Calculated properties

According to PBE+U, K2Na4MnO5 [Cmcm] has a formation energy of -1.56 eV/atom. At the PET-OMat-S (machine-learned potential) level, AlNbRu6 [P4/mmm, #123] ((001) biaxial strain, ε = +2.4%) shows an energy relative to the unstrained cell of 10.29 meV/atom and a mean in-plane stress, positive in tension of 4.765 GPa. At the LDA level, SrIn2As2 [P6_3/mmc, #194] shows a lowest optical phonon at the zone centre (negative if imaginary) of 30.10 cm⁻¹. According to MACE-MPA-0+D3(BJ) (machine-learned potential), ZnAl6SiN8 [Pm, #6] has a lowest optical phonon at the zone centre (negative if imaginary) of 126.4 cm⁻¹. At the PBEsol level, ordered Mg0.5Zn0.5Se0.5Te0.5 [R3m, #160] shows a density of states within about 0.2 eV of the Fermi level of 0.183 states/eV per atom and a mean Fermi velocity of 4.555 10⁵ m/s. According to PBE, ordered Na0.8Li0.2Br [I4/mmm, #139] (uniaxial [001] strain of +1%, laterally clamped) (remark: without LO-TO splitting) has a highest zone-center phonon frequency of 219 cm-1. At the PBE level, LaYAl2O6 [R32, #155] ((0001)-plane biaxial strain: +2%, cell clamped out of plane) shows a hole mass (harmonic mean over directions) of 0.989 m_e, an energy relative to the unstrained cell of 11.87 meV/atom and a mean in-plane stress, positive in tension of 8.842 GPa. According to PET-OMat-S+D3(BJ) (machine-learned potential), indium monosulfide (InS) [P6_3/mmc, #194] (at the lattice parameters of InSe) (remark: without LO-TO splitting) has a highest zone-center phonon frequency of 260 cm-1. Measurements on unstrained InS (Pnnm) find a highest zone-centre phonon of 317.6 cm⁻¹ (single crystal, 300 K, Raman scattering). At the PBEsol level, GeAs2S2Te2 [I-4m2, #119] shows a volume of 22.7 Å³/atom. According to PET-MAD-S 1.6 (machine-learned potential), Ga2AlN3 [P3m1, #156] ((0001) biaxial strain, ε = +2%) (remark: without LO-TO splitting) has a highest zone-center phonon frequency of 752 cm-1. At the MACE-MPA-0+D3(BJ) (machine-learned potential) level, niobium oxide diiodide (NbOI2) [C2, #5] (under uniaxial strain of -2% in the [001] direction) shows a volume of 27.3 Å³/atom. At the PET-MAD-S 1.6 (machine-learned potential) level, AuSbTe2 [R3m, #160] ((0001) biaxial strain, ε = -0.5%) shows a volume of 27.5 Å³/atom. At the PBEsol level, NbZr3O8 [P-4m2, #115] ((001)-plane biaxial strain: -3%, cell clamped out of plane) shows a mean in-plane stress, positive in tension of -21.03 GPa. According to PBE, SiGe3 [Cmcm] (remark: without LO-TO splitting) has a highest zone-center phonon frequency of 382 cm-1. At the rev-vdW-DF2 level, Ta3WC4 [R-3m] (-2% uniaxial strain along [0001]) shows a density of states within about 0.2 eV of the Fermi level of 0.335 states/eV per atom. At the r²SCAN level, MnFeCo3Pt3 [P4mm, #99] shows a net magnetic moment of 1.63 μB/atom. According to PBE, cubic tin telluride ((0001) biaxial strain, ε = +1.5%) has an energy relative to the unstrained cell of 2.255 meV/atom and a mean in-plane stress, positive in tension of 0.831 GPa. According to GFN1-xTB (tight binding), a sheet of MoSe2 has a mean in-plane Young's modulus of the sheet of 74.28 N/m. At the AM05 level, dinickel germanide (Ni2Ge) [P6_3/mmc, #194] (remark: doubtful: the k-mesh, or the interpolation on it, may be too coarse) shows a density of states within about 0.2 eV of the Fermi level of 0.598 states/eV per atom. At the PBE+U level, KSrVO3 [Cmce, #64] shows a net magnetic moment of 0.00 μB/atom. At the PBEsol level, ZrVN2 [P4/mmm, #123] (under uniaxial strain of +2.25% in the [110] direction) shows a calculated band gap of 0.00 eV. At the PBE level, Ba2SrZr3O9 [Pmm2, #25] (remark: doubtful) shows a hole mass (harmonic mean over directions) of 1.359 m_e. At the PET-OMat-S (machine-learned potential) level, ordered Cs0.5Rb0.5SnBr3 [P4/mmm, #123] (remark: without LO-TO splitting) shows a highest zone-center phonon frequency of 144 cm-1. At the PBE level, Nb3TiC3Si [P3m1] shows a formation energy of -0.69 eV/atom. According to HSE06@PBE, a free-standing 2D crystal of BiSb3Te6 has a calculated smallest direct gap of 1.325 eV. According to r²SCAN, Cu3Au-type TiPt3 ((001) biaxial strain, ε = +1.2%) has a lowest optical phonon at the zone centre (negative if imaginary) of 91.90 cm⁻¹. According to MACE-MPA-0 (machine-learned potential), ordered ZnS0.25Se0.75 [Cm, #8] has a volume of 22.9 Å³/atom. According to PBEsol, MoFeSn [P6_3/mmc, #194] has a lattice constant a of 4.463 Å, a lattice constant c of 5.319 Å, a density of 9.791 g/cm³, a mean distance to the nearest neighbour of 2.604 Å, a shortest distance from Mo to its first shell of neighbours of 2.659 Å and a longest distance from Mo to its first shell of neighbours of 2.900 Å. According to PBE, Ga5AlSb6 [C222] (-4.5% biaxial strain in the (001) plane, other dimensions held) has a mean distance to the nearest neighbour of 2.611 Å, a shortest distance from Al to its first shell of neighbours of 2.619 Å and a longest distance from Al to its first shell of neighbours of 2.619 Å. At the PBEsol level, wurtzite zinc telluride (remark: doubtful) shows a static dielectric constant of 11.0. In the lab, ZnTe (cubic, F-43m) shows a static permittivity of 10.4 (300 K). According to LDA, CaZrCo5Ni5 [Cmm2] has a calculated band gap of 0.00 eV. At the PBE level, wurtzite gallium nitride [P6_3mc, #186] (at the lattice parameters of AlN) shows a calculated smallest direct gap of 2.391 eV. As measured, unstrained GaN (2H, P63mc) has a band gap of 3.5 eV (2 K, gap at Gamma).